First-principles data

[r2SCAN+rVV10] RuCo₃Si₄ in R3, No. 146, +2% biaxial strain in the (0001) plane: DOS near EF (about ±0.2 eV) = 0.487 states/eV per atom, degree of spin polarisation around EF = -40.96 %, largest local magnetic moment (spin contribution) = 0.786 Bohr magnetons
[MACE-MPA-0 (machine-learned potential)] Ta₃Nb₂C₅ in Cm, No. 8 (remark: without LO-TO splitting): highest optical phonon frequency at Γ = 569 1/cm
[DFT-PBE] Ag₆ZnIn in P4/mmm, No. 123, -1.6% uniaxial strain along [100]: length of lattice vector c = 8.364 Å, density ρ = 9.543 g/cm^3, mean NN distance = 2.884 Å, smallest first-neighbour distance of indium = 2.934 Å, longest In–neighbour distance in the first coordination sphere = 3.018 Å, strain averaged over the two transverse directions = 0.707 %
[DFT-PBE] HfWO4 in Pmn21, +1.2% biaxial strain in the (001) plane: longest Hf–neighbour distance in the first coordination sphere = 2.136 Å, εzz (z normal to the (001) plane) = -1.584 %
[rev-vdW-DF2] WCrO₆ in P2₁/m, No. 11: average of the 5 shortest interatomic distances from the Cr site = 1.813 Å
[DFT-PBE] Hf₃CoPd₂Si₃ in P2₁/m, No. 11: net magnetic moment μ = 0.00 μ_B/atom
[DFT-r2SCAN] TaNbMo₂Al₁₂ in Pmmm, No. 47: DOS near EF (about ±0.4 eV) = 0.370 states/eV per atom
[DFT-r2SCAN] scandia in P3̄m1, No. 164 (remark: doubtful): hole eff. mass (directional harmonic avg.) = 0.830 m₀
[GW (G0W0@PBE)] rock salt lead(II) telluride in Fm3̄m, No. 225: computed Eg (direct) = 1.067 eV [observed: smallest direct gap = 0.32 eV (rocksalt, 300 K, direct)]
[HSEsol] MgZn₃S₄ in P3m1, No. 156, +3% biaxial strain in the (0001) plane: computed Eg (direct) = 3.246 eV [observed: Zn0.75Mg0.25S (alloy, P63mc): band gap = 3.95 eV (film, 300 K, optical transmission)]
[PET-OMat-S (machine-learned potential)] In₂GaAlS₆ in R3, No. 146, R3 order with 50% unlike pairs: relative energy vs. the R3 ordering with 75% heteroatomic pairs = 1.869 meV/atom
[DFT-PBEsol] chromium niobate in I4̄m2, No. 119: DOS near EF (about ±0.2 eV) = 0.144 states/eV per atom, degree of spin polarisation around EF = 70.22 %
[WC] HfZr₃N₄ in P3̄m1, No. 164, P-3m1 order with 12% unlike pairs (remark: doubtful: it includes the strain energy of another functional's geometry): energy relative to the P6̄m2 ordering = 0.667 meV/atom
[r2SCAN+D3(BJ)] W₂Mo₂S₃Te₅ in Pm, No. 6, -0.75% uniaxial strain along [100]: computed Eg = 0.81 eV
[DFT (LDA)] Na₄OsN₂S in P4/mmm, No. 123: DOS near EF (about ±0.2 eV) = 0.169 states/eV per atom
[DFT-r2SCAN] GeSiO₄ in Cmmm, No. 65, +2% uniaxial strain along [100]: hole eff. mass (directional harmonic avg.) = 1.304 m₀, energy relative to the unstrained structure = 4.914 meV/atom, uniaxial stress (+ tensile, − compressive) = 9.574 GPa